DFT results

According to vdW-DF-cx, Rb2Si3Te5 in C2/m has a volume per atom of 34.5 Å³/atom.
According to rVV10, monoclinic Br3N3W2 in Pm, No. 6 (remark: without LO-TO splitting) has a top zone-centre optical mode of 811 cm⁻¹.
According to r2SCAN, α-Pt2Si (-1% strain applied along the [110] axis) has a volume per atom of 15.4 Å³/atom. When unstrained Pt2Si (I4/mmm) is measured, the volume is 15.49 Å³/atom (diffraction).
At the BLYP level, NaMnSi2O6 in C2/c (spins ferromagnetic) (remark: doubtful: it includes the strain energy of another functional's geometry) shows a ΔHf of -2.44 eV per atom.
At the SevenNet-0 (machine-learned potential) level, hexagonal Al3MnNi2Y3 in P-62m, No. 189 shows a bulk modulus B0 of 77 GPa.
At the HSE06+D3(BJ) level, tetragonal F2O in P4_2/mnm, No. 136 (remark: doubtful: it includes the strain energy of another functional's geometry) shows an energy difference ΔE with respect to the Pnma phase of 872.0 meV per atom.
At the PET-OMat-S (machine-learned potential) level, trigonal Cd3Hg5S7Se in P3m1, No. 156 shows a volume per atom of 27.1 Å³/atom.
At the PBEsol+DMFT level, CrVO4 in C2/m shows a theoretical Eg of 1.76 eV. Experiment gives CrVO4 (orthorhombic CrVO4-type (phase III), Cmcm) a band gap of 2.62 eV (powder, 300 K, optical absorption).
According to PBEsol, tetragonal CoIr2Pt in P4mm, No. 99 (spin spiral with a rotation angle of 90°) has an average nearest-neighbor distance of 2.610 Å.
At the evGW0@r2SCAN level, monoclinic MgSSeZn in Pm, No. 6 (ε_biax = -0.8% in the (001) plane) shows a theoretical Eg of 3.78 eV.
According to SG4, CuSiP2 in I-42d (-2.4% uniaxial strain along [100]) has a theoretical Eg of 0.00 eV.
According to PBEsol, orthorhombic Pt6TaTi5 in Cmmm, No. 65 has a density of states N(E) averaged over approximately EF ± 0.4 eV of 0.884 states/eV per atom.